First-principles data

Ge2SSe (Pmn21) was studied in rev-vdW-DF2, where its lattice constant a equals 3.782 Å, its lattice constant b equals 10.79 Å, its lattice constant c equals 4.374 Å, its density equals 4.770 g/cm³ and its mean distance to the nearest neighbour equals 2.513 Å.

SnSi<sub>3</sub>C<sub>2</sub>Ge<sub>2</sub> (#6) was studied in r2SCAN, where its lattice constant a equals 5.099 Å, its lattice constant b equals 3.594 Å, its lattice constant c equals 7.248 Å, its density equals 4.654 g/cm³, its mean distance to the nearest neighbour equals 2.044 Å and its β of the conventional cell equals 90.75 °.

Experimentally, SrVO3 (Pm-3m) has a = 3.841 Å (diffraction). cubic SrVO3 (Pm-3m) was studied in PBEsol, where its lattice constant a equals 3.816 Å, its density equals 5.575 g/cm³ and its mean distance to the nearest neighbour equals 2.066 Å.

Sn<sub>3</sub>SiC<sub>4</sub> (#215) was studied in LDA, where its lattice constant a equals 4.822 Å, its density equals 6.402 g/cm³, its mean distance to the nearest neighbour equals 2.003 Å, its shortest distance from Sn to its first shell of neighbours equals 2.152 Å and its longest distance from Sn to its first shell of neighbours equals 2.152 Å.

InAlNSb (R3m) (-1% biaxial strain in the (0001) plane) was studied in LDA, where its lattice constant a equals 3.805 Å, its lattice constant c equals 19.73 Å, its density equals 5.590 g/cm³, its mean distance to the nearest neighbour equals 2.135 Å, its shortest distance from N to its first shell of neighbours equals 1.847 Å and its longest distance from N to its first shell of neighbours equals 1.847 Å.

Ag<sub>3</sub>In<sub>4</sub>Sn (#6) (+1% [001] uniaxial strain) was studied in PBEsol, where its lattice constant a equals 5.426 Å, its lattice constant b equals 4.504 Å, its lattice constant c equals 7.311 Å, its density equals 8.389 g/cm³, its mean distance to the nearest neighbour equals 2.856 Å and its shortest distance from In to its first shell of neighbours equals 2.782 Å.

Within rVV10, PbSnO<sub>2</sub> (#36) is found to have a lattice constant a of 4.851 Å, a lattice constant b of 5.237 Å, a lattice constant c of 11.85 Å, a density of 7.895 g/cm³ and a mean distance to the nearest neighbour of 2.194 Å.

Measurements on AlN (Fm-3m) find a = 4.045 Å (rock-salt (B1), X-ray powder diffraction). Measurements on AlN (hexagonal, P63mc) find a density of 3.26 g/cm³ (theoretical). AlN (#225) was studied in PBEsol, where its lattice constant a equals 4.045 Å, its density equals 4.114 g/cm³, its mean distance to the nearest neighbour equals 2.022 Å, its shortest distance from Al to its first shell of neighbours equals 2.022 Å and its longest distance from Al to its first shell of neighbours equals 2.022 Å.

Within PBEsol, SrPt2As2 (P4/nmm) (-1.5% biaxial strain in the (001) plane) is found to have a lattice constant a of 4.366 Å, a lattice constant c of 10.16 Å, a density of 10.77 g/cm³, a mean distance to the nearest neighbour of 2.666 Å, a shortest distance from As to its first shell of neighbours of 2.467 Å and a longest distance from As to its first shell of neighbours of 2.567 Å.

In the lab, unstrained SiSe2 (Ibam) shows a density of 3.65 g/cm³. SiSe<sub>2</sub> (#152) (under biaxial strain of +0.5% in the (0001) plane) was studied in PBEsol, where its lattice constant a equals 5.998 Å, its lattice constant c equals 7.187 Å, its density equals 4.139 g/cm³, its mean distance to the nearest neighbour equals 2.305 Å, its shortest distance from Se to its first shell of neighbours equals 2.305 Å and its longest distance from Se to its first shell of neighbours equals 2.310 Å.

GaAl<sub>5</sub>P<sub>3</sub>As<sub>3</sub> (#156) (under biaxial strain of +2% in the (0001) plane) was studied in r2SCAN, where its lattice constant a equals 4.020 Å, its lattice constant c equals 19.13 Å, its density equals 3.239 g/cm³, its mean distance to the nearest neighbour equals 2.412 Å, its shortest distance from Al to its first shell of neighbours equals 2.369 Å and its longest distance from Al to its first shell of neighbours equals 2.461 Å.

Ti<sub>2</sub>SiGe (#51) (under biaxial strain of +4.5% in the (100) plane) was studied in PBEsol, where its lattice constant a equals 6.202 Å, its lattice constant b equals 3.648 Å, its lattice constant c equals 6.275 Å, its density equals 4.596 g/cm³, its mean distance to the nearest neighbour equals 2.608 Å and its shortest distance from Ge to its first shell of neighbours equals 2.608 Å.

In experiments on unstrained Se (gray, hexagonal, P3121), the density is 4.809 g/cm³. In experiments on unstrained Se (hexagonal (gray, γ), P3121), a = 4.35, c = 4.96 Å (291 K). Se (#152) (under biaxial strain of -1.5% in the (0001) plane) was studied in PBE+D3(BJ), where its lattice constant a equals 3.999 Å, its lattice constant c equals 5.179 Å, its density equals 5.485 g/cm³, its mean distance to the nearest neighbour equals 2.453 Å, its shortest distance from Se to its first shell of neighbours equals 2.453 Å and its longest distance from Se to its first shell of neighbours equals 2.453 Å.

ScGaN<sub>2</sub> (#156) was studied in PBEsol, where its lattice constant a equals 3.359 Å, its lattice constant c equals 5.235 Å, its density equals 4.633 g/cm³ and its mean distance to the nearest neighbour equals 1.984 Å.

Sc<sub>2</sub>Ge<sub>2</sub>Te<sub>5</sub> (#164) (under biaxial strain of +2% in the (0001) plane) was studied in rev-vdW-DF2, where its lattice constant a equals 4.253 Å, its lattice constant c equals 16.82 Å, its density equals 5.505 g/cm³, its mean distance to the nearest neighbour equals 2.936 Å, its shortest distance from Te to its first shell of neighbours equals 2.858 Å and its longest distance from Te to its first shell of neighbours equals 3.087 Å.

Within PBE, Ga<sub>3</sub>AlSb<sub>4</sub> (#160) (-2% [0001] uniaxial strain) is found to have a lattice constant a of 4.422 Å, a lattice constant c of 42.12 Å, a density of 5.052 g/cm³, a mean distance to the nearest neighbour of 2.665 Å, a shortest distance from Al to its first shell of neighbours of 2.671 Å and a longest distance from Al to its first shell of neighbours of 2.689 Å.

Within PBEsol, Pb<sub>2</sub>ZrSnO<sub>6</sub> (#25) (under biaxial strain of +3.6% in the (010) plane) is found to have a lattice constant a of 4.257 Å, a lattice constant b of 7.995 Å, a lattice constant c of 4.344 Å, a density of 8.091 g/cm³, a mean distance to the nearest neighbour of 2.126 Å and a shortest distance from Zr to its first shell of neighbours of 1.967 Å.

Within LDA, Ag<sub>2</sub>BiSbO<sub>6</sub> (#146) is found to have a lattice constant a of 5.560 Å, a lattice constant c of 15.01 Å, a density of 7.963 g/cm³ and a mean distance to the nearest neighbour of 2.074 Å.

MoReS<sub>4</sub> (#12) (-2% [001] uniaxial strain) was studied in r2SCAN+D3(BJ), where its lattice constant a equals 25.16 Å, its lattice constant b equals 3.168 Å, its lattice constant c equals 5.399 Å, its density equals 6.484 g/cm³, its mean distance to the nearest neighbour equals 2.378 Å and its shortest distance from S to its first shell of neighbours equals 2.355 Å.

As measured, unstrained ZrTiO4 (orthorhombic, Pbcn) has a density of 5.15 g/cm³ (theoretical density from unit cell). Within PBEsol, ZrTiO<sub>4</sub> (#119) (under biaxial strain of -2% in the (001) plane) is found to have a lattice constant a of 3.808 Å, a lattice constant c of 10.43 Å, a density of 4.460 g/cm³, a mean distance to the nearest neighbour of 1.969 Å, a shortest distance from Ti to its first shell of neighbours of 1.948 Å and a longest distance from Ti to its first shell of neighbours of 1.984 Å.

Within PBEsol, NaTa<sub>3</sub>O<sub>8</sub> (#59) is found to have a lattice constant a of 3.798 Å, a lattice constant b of 8.765 Å, a lattice constant c of 10.30 Å, a density of 6.723 g/cm³ and a mean distance to the nearest neighbour of 1.904 Å.

Ga<sub>5</sub>Al<sub>3</sub>As<sub>4</sub>Sb<sub>4</sub> (#8) (+1% [100] uniaxial strain) was studied in LDA, where its lattice constant a equals 28.38 Å, its lattice constant b equals 4.119 Å, its lattice constant c equals 7.140 Å, its density equals 5.012 g/cm³, its mean distance to the nearest neighbour equals 2.500 Å and its shortest distance from Sb to its first shell of neighbours equals 2.561 Å.

Measurements on unstrained SiC (4-layer polytype, P63mc) find a density of 3.21 g/cm³ (ceramic, sintered, mixed 4H/6H, powder with 0.6 wt% O). Measurements on unstrained SiC (4H, P63mc) find a = 3.08 Å (may contain about 1 at% Al, X-ray diffraction). Within PBE, 4H-SiC (P63mc) (+1.6% biaxial strain in the (0001) plane) is found to have a lattice constant a of 3.143 Å, a lattice constant c of 10.10 Å, a density of 3.082 g/cm³, a mean distance to the nearest neighbour of 1.905 Å, a shortest distance from Si to its first shell of neighbours of 1.902 Å and a longest distance from Si to its first shell of neighbours of 1.919 Å.

NbWS2Te2 (P-6m2) (-2.4% biaxial strain in the (0001) plane) was studied in rev-vdW-DF2, where its lattice constant a equals 3.332 Å, its lattice constant c equals 13.16 Å, its density equals 7.824 g/cm³, its mean distance to the nearest neighbour equals 2.601 Å, its shortest distance from W to its first shell of neighbours equals 2.723 Å and its longest distance from W to its first shell of neighbours equals 2.723 Å.

Within PBEsol, CuCoNi2Al4 (Pmmm) (+1% uniaxial strain along [010]) is found to have a lattice constant a of 2.852 Å, a lattice constant b of 5.801 Å, a lattice constant c of 5.759 Å, a density of 6.061 g/cm³, a mean distance to the nearest neighbour of 2.476 Å and a shortest distance from Cu to its first shell of neighbours of 2.525 Å.

SnSi<sub>4</sub>Ge<sub>5</sub> (#82) (+0.5% [001] uniaxial strain) was studied in r2SCAN, where its lattice constant a equals 8.917 Å, its lattice constant c equals 5.684 Å, its density equals 4.367 g/cm³, its mean distance to the nearest neighbour equals 2.424 Å, its shortest distance from Si to its first shell of neighbours equals 2.400 Å and its longest distance from Si to its first shell of neighbours equals 2.423 Å.

Within PBEsol, ZrTaTi<sub>2</sub>Si<sub>4</sub> (#47) (under biaxial strain of -1.2% in the (100) plane) is found to have a lattice constant a of 3.694 Å, a lattice constant b of 4.380 Å, a lattice constant c of 7.495 Å, a density of 6.576 g/cm³, a mean distance to the nearest neighbour of 2.615 Å and a shortest distance from Zr to its first shell of neighbours of 2.661 Å.

As measured, CsPbBr3 (Pm-3m) has a = 5.874 Å (cubic perovskite). As measured, CsPbBr3 (orthorhombic, Pnma) has a density of 4.87 g/cm³ (300 K). Within PBEsol, alpha-CsPbBr<sub>3</sub> is found to have a lattice constant a of 5.866 Å, a density of 4.769 g/cm³, a mean distance to the nearest neighbour of 3.176 Å, a shortest distance from Pb to its first shell of neighbours of 2.933 Å and a longest distance from Pb to its first shell of neighbours of 2.933 Å.

BaZrTe<sub>6</sub> (#38) (under biaxial strain of +1.5% in the (001) plane) was studied in PBE+D3(BJ), where its lattice constant a equals 4.365 Å, its lattice constant b equals 4.379 Å, its lattice constant c equals 25.81 Å, its density equals 6.692 g/cm³, its mean distance to the nearest neighbour equals 3.106 Å and its shortest distance from Zr to its first shell of neighbours equals 2.925 Å.

LiYPCl (#160) (under biaxial strain of +2.25% in the (0001) plane) was studied in PBE+D3(BJ), where its lattice constant a equals 4.034 Å, its lattice constant c equals 18.61 Å, its density equals 3.083 g/cm³, its mean distance to the nearest neighbour equals 2.673 Å, its shortest distance from Li to its first shell of neighbours equals 2.554 Å and its longest distance from Li to its first shell of neighbours equals 2.554 Å.

When K2Te3 (Pnma) is measured, a = 15.952, b = 10.343, c = 4.645 Å (diffraction, on the paper's own axes). K<sub>2</sub>Te<sub>3</sub> (#62) (under biaxial strain of +2.25% in the (001) plane) was studied in PBEsol, where its lattice constant a equals 16.41 Å, its lattice constant b equals 10.38 Å, its lattice constant c equals 4.348 Å, its density equals 4.136 g/cm³, its mean distance to the nearest neighbour equals 3.133 Å and its shortest distance from K to its first shell of neighbours equals 3.527 Å.

Within r2SCAN, Ge3Sb2S3Te3 (Cm) (-1.5% biaxial strain in the (100) plane) is found to have a lattice constant a of 13.09 Å, a lattice constant b of 5.801 Å, a lattice constant c of 8.767 Å, a density of 5.096 g/cm³, a mean distance to the nearest neighbour of 2.564 Å and a shortest distance from Te to its first shell of neighbours of 2.730 Å.